According to r2SCAN meta-GGA, ordered W0.375Mo0.625 in No. 35 has a lattice constant a of 3.160 Å, a lattice constant b of 4.477 Å, a lattice constant c of 17.87 Å, a density of 13.54 g/cm³ and a mean distance to the nearest neighbour of 2.734 Å.
At the r2SCAN meta-GGA level, titanium aluminum carbide 312 MAX phase (under biaxial strain of -3% in the (0001) plane) shows a lattice constant a of 2.980 Å, a lattice constant c of 18.89 Å, a density of 4.449 g/cm³, a mean distance to the nearest neighbour of 2.204 Å, a shortest distance from Al to its first shell of neighbours of 2.879 Å and a longest distance from Al to its first shell of neighbours of 2.980 Å. In the lab, unstrained Ti3AlC2 (312 MAX phase, P63/mmc) shows a density of 4.2 g/cm³. In the lab, unstrained Ti3AlC2 (P63/mmc) shows a = 3.06, c = 18.66 Å (powder, X-ray diffraction).
At the r2SCAN meta-GGA level, CoCuAl5 in No. 8 shows a lattice constant a of 11.94 Å, a lattice constant b of 2.696 Å, a lattice constant c of 6.337 Å, a density of 4.323 g/cm³, a mean distance to the nearest neighbour of 2.508 Å and a β of the conventional cell of 104.3 °.
At the DFT (PBE) level, NiAs-type CrSb in P63/mmc shows a lattice constant a of 4.021 Å, a lattice constant c of 5.882 Å, a density of 7.005 g/cm³, a mean distance to the nearest neighbour of 2.748 Å, a shortest distance from Cr to its first shell of neighbours of 2.748 Å and a longest distance from Cr to its first shell of neighbours of 2.941 Å. When CrSb (P63/mmc) is measured, a = 4.12, c = 5.44 Å (hexagonal NiAs-type, single crystal, X-ray diffraction) and the density is 7.08 g/cm³ (hexagonal).
According to PBE+D3(BJ), WMoS2Se2 in No. 187 has a lattice constant a of 3.214 Å, a lattice constant c of 12.41 Å, a density of 7.505 g/cm³, a mean distance to the nearest neighbour of 2.469 Å, a shortest distance from Mo to its first shell of neighbours of 2.414 Å and a longest distance from Mo to its first shell of neighbours of 2.414 Å.
At the PBE+D3(BJ) level, LiInPCl in No. 160 shows a lattice constant a of 4.031 Å, a lattice constant c of 18.97 Å, a density of 3.511 g/cm³, a mean distance to the nearest neighbour of 2.473 Å, a shortest distance from Cl to its first shell of neighbours of 2.469 Å and a longest distance from Cl to its first shell of neighbours of 2.469 Å.
At the PBE+U level, Cs2FeAs2O7 in No. 9 shows a lattice constant a of 7.879 Å, a lattice constant b of 13.79 Å, a lattice constant c of 10.50 Å and a β of the conventional cell of 111.1 °.
According to DFT (PBEsol), In7AlP3Sb5 in P3m1 has a lattice constant a of 4.381 Å, a lattice constant c of 28.92 Å, a density of 5.294 g/cm³, a mean distance to the nearest neighbour of 2.639 Å, a shortest distance from Sb to its first shell of neighbours of 2.747 Å and a longest distance from Sb to its first shell of neighbours of 2.825 Å.
At the DFT-LDA level, Pb4SSeTe2 in No. 12 (uniaxial [100] strain of -1.5%) shows a lattice constant a of 14.22 Å, a lattice constant b of 4.394 Å, a lattice constant c of 7.584 Å, a density of 8.505 g/cm³, a mean distance to the nearest neighbour of 3.018 Å and a shortest distance from S to its first shell of neighbours of 2.953 Å.
According to DFT (PBE), Pt4Ni4GeSi7 in No. 6 (under biaxial strain of -3.6% in the (001) plane) has a lattice constant a of 7.701 Å, a lattice constant b of 3.390 Å, a lattice constant c of 8.260 Å, a density of 9.924 g/cm³, a mean distance to the nearest neighbour of 2.337 Å and a shortest distance from Ge to its first shell of neighbours of 2.362 Å.
According to DFT (PBE), Zr2FeSe2S2 in Cm (+0.5% biaxial strain in the (001) plane) has a lattice constant a of 14.02 Å, a lattice constant b of 3.743 Å, a lattice constant c of 6.464 Å, a density of 5.060 g/cm³, a mean distance to the nearest neighbour of 2.416 Å and a shortest distance from Fe to its first shell of neighbours of 2.229 Å.
At the DFT (PBE) level, ordered Hf0.75Zr0.25N in No. 166 (under biaxial strain of +3% in the (10-10) plane) shows a lattice constant a of 3.190 Å, a lattice constant c of 32.56 Å, a density of 11.57 g/cm³, a mean distance to the nearest neighbour of 2.263 Å, a shortest distance from Hf to its first shell of neighbours of 2.238 Å and a longest distance from Hf to its first shell of neighbours of 2.320 Å.
At the DFT (PBEsol) level, Co2PtNi2 in No. 166 (under biaxial strain of +0.8% in the (0001) plane) shows a lattice constant a of 2.591 Å, a lattice constant c of 30.38 Å, a density of 12.13 g/cm³, a mean distance to the nearest neighbour of 2.458 Å, a shortest distance from Pt to its first shell of neighbours of 2.591 Å and a longest distance from Pt to its first shell of neighbours of 2.636 Å.
At the DFT (PBEsol) level, ordered Cd0.5Zn0.5Te in No. 160 shows a lattice constant a of 4.432 Å, a lattice constant c of 21.87 Å, a density of 5.797 g/cm³, a mean distance to the nearest neighbour of 2.677 Å, a shortest distance from Zn to its first shell of neighbours of 2.626 Å and a longest distance from Zn to its first shell of neighbours of 2.680 Å.
According to PBE+D3(BJ), 2H-gallium(II) sulfide (under biaxial strain of +1.6% in the (0001) plane) has a lattice constant a of 3.646 Å, a lattice constant c of 15.26 Å, a density of 3.849 g/cm³, a mean distance to the nearest neighbour of 2.357 Å, a shortest distance from S to its first shell of neighbours of 2.357 Å and a longest distance from S to its first shell of neighbours of 2.357 Å. Experiment gives unstrained GaS (hexagonal (lamellar), P63/mmc) a density of 3.86 g/cm³. Experiment gives unstrained GaS (hexagonal, layered, P63/mmc) a = 3.59, c = 15.49 Å.
According to DFT (PBE), NaFeAs in P4/nmm (-3% biaxial strain in the (001) plane) has a lattice constant a of 3.836 Å, a lattice constant c of 7.196 Å, a density of 4.823 g/cm³, a mean distance to the nearest neighbour of 2.562 Å, a shortest distance from Na to its first shell of neighbours of 2.938 Å and a longest distance from Na to its first shell of neighbours of 3.268 Å. Experimentally, unstrained NaFeAs (anti-PbFCl structure, P4/nmm) has a = 3.949, c = 7.04 Å (Na-deficient).
At the DFT (PBE) level, BaNi2As2 in No. 12 (under biaxial strain of -2% in the (001) plane) shows a lattice constant a of 12.20 Å, a lattice constant b of 4.086 Å, a lattice constant c of 4.241 Å, a density of 6.714 g/cm³, a mean distance to the nearest neighbour of 2.556 Å and a shortest distance from Ba to its first shell of neighbours of 3.406 Å.
According to DFT (PBE), In3NPAs in No. 156 (under biaxial strain of +4.5% in the (0001) plane) has a lattice constant a of 4.226 Å, a lattice constant c of 9.803 Å, a density of 5.086 g/cm³, a mean distance to the nearest neighbour of 2.437 Å, a shortest distance from In to its first shell of neighbours of 2.185 Å and a longest distance from In to its first shell of neighbours of 2.675 Å.
At the PBE+D3(BJ) level, 2H-WSSe shows a lattice constant a of 3.215 Å, a lattice constant c of 12.44 Å, a density of 8.797 g/cm³ and a mean distance to the nearest neighbour of 2.451 Å.
According to DFT (PBEsol), RuAl2Co in No. 225 (at p = 10 GPa) has a lattice constant a of 5.726 Å, a density of 7.571 g/cm³, a mean distance to the nearest neighbour of 2.479 Å, a shortest distance from Al to its first shell of neighbours of 2.479 Å, a longest distance from Al to its first shell of neighbours of 2.479 Å and a change in volume of -4.400 %.
According to DFT (PBEsol), In2Ga2PAs3 in Pm has a lattice constant a of 5.797 Å, a lattice constant b of 4.103 Å, a lattice constant c of 8.263 Å, a density of 5.279 g/cm³, a mean distance to the nearest neighbour of 2.460 Å and a β of the conventional cell of 90.09 °.
At the DFT (PBE) level, LaFePtGe2 in No. 119 (under biaxial strain of -1.5% in the (001) plane) shows a lattice constant a of 4.257 Å, a lattice constant c of 10.42 Å, a density of 9.411 g/cm³, a mean distance to the nearest neighbour of 2.646 Å, a shortest distance from Ge to its first shell of neighbours of 2.486 Å and a longest distance from Ge to its first shell of neighbours of 2.642 Å.
According to DFT (PBEsol), GaB2N2As in No. 156 (at p = 7.5 GPa) has a lattice constant a of 3.035 Å, a lattice constant c of 7.499 Å, a density of 5.394 g/cm³, a mean distance to the nearest neighbour of 1.753 Å, a shortest distance from B to its first shell of neighbours of 1.533 Å and a longest distance from B to its first shell of neighbours of 2.027 Å.
At the DFT (PBE) level, ordered Al0.5Ga0.5N in No. 156 shows a lattice constant a of 3.172 Å, a lattice constant c of 5.143 Å, a density of 4.623 g/cm³ and a mean distance to the nearest neighbour of 1.922 Å.
At the DFT (PBEsol) level, Ti3GeO8 in No. 8 shows a lattice constant a of 10.33 Å, a lattice constant b of 3.743 Å, a lattice constant c of 7.467 Å, a density of 4.248 g/cm³, a mean distance to the nearest neighbour of 1.905 Å and a β of the conventional cell of 111.3 °.
At the DFT (PBE) level, ordered NiGe0.5Si0.5 in No. 25 shows a lattice constant a of 3.199 Å, a lattice constant b of 3.274 Å, a lattice constant c of 4.801 Å, a density of 7.203 g/cm³ and a mean distance to the nearest neighbour of 2.367 Å.
At the DFT (PBE) level, RuNi3Si8 in Cmmm shows a lattice constant a of 7.814 Å, a lattice constant b of 10.96 Å, a lattice constant c of 3.879 Å, a density of 5.018 g/cm³ and a mean distance to the nearest neighbour of 2.367 Å.
According to DFT (PBEsol), CaMnSSe in Cm (+1.6% uniaxial strain along [100]) has a lattice constant a of 6.876 Å, a lattice constant b of 3.862 Å, a lattice constant c of 6.653 Å, a density of 4.133 g/cm³, a mean distance to the nearest neighbour of 2.657 Å and a shortest distance from Se to its first shell of neighbours of 2.670 Å.
At the DFT (PBEsol) level, Ta5MoC6 in C2/m shows a lattice constant a of 5.427 Å, a lattice constant b of 9.395 Å, a lattice constant c of 5.414 Å, a density of 13.69 g/cm³, a mean distance to the nearest neighbour of 2.205 Å and a β of the conventional cell of 109.5 °.
At the DFT (PBE) level, MgCu3O4 in No. 215 shows a lattice constant a of 4.560 Å, a density of 4.885 g/cm³, a mean distance to the nearest neighbour of 1.973 Å, a shortest distance from O to its first shell of neighbours of 1.971 Å and a longest distance from O to its first shell of neighbours of 1.984 Å.
According to DFT (PBEsol), Pb5STe4 in I4/mmm (at 3 GPa) has a lattice constant a of 4.410 Å, a lattice constant c of 31.07 Å, a density of 8.675 g/cm³, a mean distance to the nearest neighbour of 3.049 Å, a shortest distance from S to its first shell of neighbours of 2.878 Å and a longest distance from S to its first shell of neighbours of 3.118 Å.
At the PBE+U level, V2OsO6 in No. 136 shows a lattice constant a of 4.559 Å and a lattice constant c of 9.257 Å.